Simulation summary

PBE+D3(BJ) predicts that ordered In₀.₂₅Ga₀.₇₅Sb (P4̄3m) (remark: doubtful: it includes the strain energy of another functional's geometry) has an enthalpy of mixing ΔH_mix from the F4̄3m end members InSb and GaSb of 12.96 meV atom⁻¹.

DFT (PBEsol) predicts that a B1 hafnium nitride(001) slab (6.8 Å slab) has a mean density of states in a window of roughly ±0.2 eV centred on EF of 0.310 states/eV per atom.

HSE06@PBE gives an α-NaFeO2-type potassium bismuth sulfide(112̄0) slab (8.3 Å slab) an electron affinity χ of 2.14 eV.

MACE-MPA-0 (machine-learned potential) predicts that the (11-20) surface of AgSbSeTe (P3m1) (8.5 Å film) has a specific surface energy of 0.17 J/m².

DFT (PBE) gives a free-standing 2D crystal of tin monoxide (SnO) an electron affinity χ of 2.35 eV.

HSE06@PBE gives the (110) surface of AgInTe2 (I-42d) (7.0 Å film) an electron affinity χ of 4.03 eV.

PBE0@PBE predicts that a HgNa₂O₂(110) slab (I4/mmm) (4.9 Å slab) has a calculated E_gap of 4.33 eV.

SevenNet-0 (machine-learned potential) gives C54 TiGe2 (Fddd) a mean atomic volume of 16.2 Å^3/atom. In the lab, it shows a volume of 15.97 Å³/atom (diffraction).

DFT (PBEsol) gives α-LiH₂N (I4̄) a lattice parameter a of 4.906 angstrom and a unit-cell edge length c of 10.24 angstrom. As measured, it has a = 5.034, c = 10.256 Å (tetragonal).

DFT (PBE) predicts that arsenic substituting for tellurium (next to 2 Mo and 1 Re) in ReMoS₂Te₂ (Imm2) (substituted fraction x = 1/8) has a substitution energy of 0.46 eV.

SevenNet-0 (machine-learned potential) gives a neutral hafnium interstitial in ZrHfSc₄O₁₀ (Pm) (supercell size: 32 atoms, reference: pure elements) an energy of formation of 2.28 eV.

r²SCAN+D3(BJ) gives a neutral tantalum vacancy in TaBiS₄ (Cm) (supercell size: 36 atoms) an average displacement of first-nearest-neighbor atoms away from the defect site of -0.092 angstrom and a largest displacement of a host atom of 1.168 angstrom.